Compound, Space group, Case, experiment, Method, Remark, Result
ZrMgN₂, "R3̄m, no. 166", "(101̄0)-oriented surface, 5.6 Å slab", -, DFT (PBE), -, surface energy 2.8 J/m^2
VNbC, "P3m1, no. 156", "(112̄0)-oriented surface, 7.5 Å slab", -, DFT (PBEsol), -, density of states N(E) averaged over approximately EF ± 0.2 eV 0.767 states/eV per atom
Th₄AsP₃Te₄, "I4̄2m, no. 121", -, -, SevenNet-l3i5 (machine-learned potential), -, formation energy from the elements -1.2 eV per atom
ZnCd₅O₆, "P3̄m1, no. 164", "neutral O vacancy (V_{O}) (site 3 of 3), 36-atom cell, chemical potentials of the pure elements", -, MACE-MPA-0 (machine-learned potential), -, formation energy 3.3 eV
Al₂YLaO₆, "R32, no. 155", "Cd at the Al position (Cd_{Al}), 1 in every 8 substituted", -, DFT (PBEsol), -, substitution energy 8.3 eV
Al2In2P2AsSb, Pm, -, -, PET-OMat-S+D3(BJ) (machine-learned potential), -, bulk modulus K 62 GPa
Ti₂SiGe, "Cmmm, no. 65", -, -, MACE-MPA-0 (machine-learned potential), -, volume per atom 15 Å3/atom
Sc₅YN₆, "P2/m, no. 10", "neutral Sc vacancy (V_{Sc}) (site 1 of 3), supercell of 24 atoms", -, DFT (r2SCAN), "doubtful: the moment doesn't fit the electron count, so bands are partly filled on this k-mesh", net magnetic moment of the simulation cell (spin only) 1.734 μB; largest atomic spin magnetic moment 0.178 μB
Ga₅InP₃SbAs₂, "Pm, no. 6", -, -, PET-OMat-S (machine-learned potential), -, volume per atom 24 Å3/atom
GST, "Cm, no. 8", "(010)-oriented surface, 6.0 Å slab", -, optB88-vdW, -, electron affinity 3.9 eV
tetragonal tungsten disilicide, -, "(001)-oriented surface, 11.7 Å slab", -, DFT (PBE), doubtful: it includes the strain energy of another functional's geometry, surface energy 2.5 J/m^2
ThCr2Si2-type BaRu2As2, I4/mmm, "(101) surface, 7.8 Å film", "bulk BaRu2As2 (I4/mmm): band gap = 0 eV (a metal, no gap)", DFT (PBE), -, calculated band gap Eg 0.0 eV
IrTiSi₂, "P2₁/m, no. 11", "(010)-oriented surface, 8.0 Å slab", -, DFT (LDA), -, work function Φ 5.0 eV
Nb₂AsP, "Imm2, no. 44", "(010)-oriented surface, 3.4 Å slab", -, PBE+rVV10L, -, electron affinity 4.8 eV
ZrTi3O8, C222, "neutral Ti vacancy (site 2 of 2), 36-atom cell", -, hybrid DFT (HSE06), doubtful, net magnetic moment of the simulation cell (spin only) 4 μB
tetraindium tritelluride, "R3̄m, no. 166", "neutral In vacancy (V_{In}) (next to 3 In and 3 Te), supercell of 28 atoms", -, DFT (r2SCAN), -, density of states N(E) averaged over approximately EF ± 0.4 eV 0.405 states/eV per atom
NiPtFeMn, "P4mm, no. 99", "(110)-oriented surface, 5.7 Å slab", -, DFT (PBEsol), -, surface energy 2.3 J/m^2
half-Heusler PtTiGe, -, "(110)-oriented surface, 4.2 Å slab", -, DFT (LDA), doubtful: it includes the strain energy of another functional's geometry, surface energy 2.1 J/m^2
Mo₂Nb₂TiN₅, "P3m1, no. 156", "neutral Nb vacancy (V_{Nb}) (site 2 of 2), supercell of 40 atoms", -, DFT (r2SCAN), -, density of states N(E) averaged over approximately EF ± 0.4 eV 0.342 states/eV per atom
ZnCd₃MgTe₅, "R3m, no. 160", "(112̄0)-oriented surface, 9.0 Å slab", -, DFT (PBEsol), -, avg. NN distance rNN 2.714 Å; slab thickness d between the centres of the outermost atoms 7.434 Å; minimum distance between any two atoms 2.581 Å
HfZr3N4, Pm-3m, "O substituting for N (next to 6 Zr), 1 in 16", -, DFT (PBEsol), -, substitution energy -1.4 eV
MoTa, "Pm3̄m, no. 221", -, -, EAM (force field), -, bulk modulus K 218 GPa
ZrAlC2, P4/mmm, "(110) surface, 9.1 Å film", -, DFT (PBEsol), -, density of states N(E) averaged over approximately EF ± 0.2 eV 0.608 states/eV per atom
Al₂In₃As₄Sb, "P1, no. 1", "Pb at the In position (Pb_{In}) (site 1 of 3), 1 in every 9 substituted", -, DFT (r2SCAN), -, a 4.276 Å; length of lattice vector b 6.065 Å; c lattice constant 11.35 Å; mean distance between the dopant and its 4 nearest neighbours 2.787 Å; ΔV/V (per-atom volumes) 1.697 %
FeSc₃Y₃P₂, "Amm2, no. 38", -, -, DFT (PBEsol), -, formation energy from the elements -0.7 eV per atom
TaScC₂, "R3̄m, no. 166", "(112̄0)-oriented surface, 6.3 Å slab", -, r2SCAN+SOC, -, work function Φ 3.5 eV
Ga₂AsSb, -, "(112̄0)-cut slab, roughly 8 Å in thickness, corresponding to a {110} face of the cubic parent", -, DFT (r2SCAN), -, electron affinity 3.9 eV
"manganese(II,III) oxide", "I4₁/amd, no. 141", "Fe at the Mn position (Fe_{Mn}) (site 1 of 2), 1 in every 12 substituted", -, WC, "doubtful: the moment doesn't fit the electron count, so bands are partly filled on this k-mesh", net magnetic moment of the simulation cell (spin only) 12.78 μB; largest atomic spin magnetic moment 3.953 μB
ZnMg₄O₅, "C2/m, no. 12", "neutral O vacancy (V_{O}) (next to 4 Mg and 2 Zn), supercell of 30 atoms", -, HSE06@PBE, -, calculated largest energy gap near the Fermi level 3.993 eV; calculated electronic gap between occupied and empty levels 3.993 eV
RuIrO4, P-421m, "(100) surface, 8.9 Å film", -, DFT (PBEsol), -, density of states N(E) averaged over approximately EF ± 0.2 eV 0.816 states/eV per atom
Al₂Ga₂InAs₅, "Cm, no. 8", "Si at the Al position (Si_{Al}) (site 1 of 2), 1 in every 6 substituted", -, DFT (PBEsol), -, a 7.087 Å; length of lattice vector b 4.076 Å; c lattice constant 16.75 Å; mean distance between the dopant and its 4 nearest neighbours 2.423 Å; ΔV/V (per-atom volumes) -0.027 %
LuYO3, P3m1, "(11-20) surface, 7.2 Å film", -, DFT (PBE), -, avg. NN distance rNN 2.139 Å; slab thickness d between the centres of the outermost atoms 5.758 Å; minimum distance between any two atoms 2.067 Å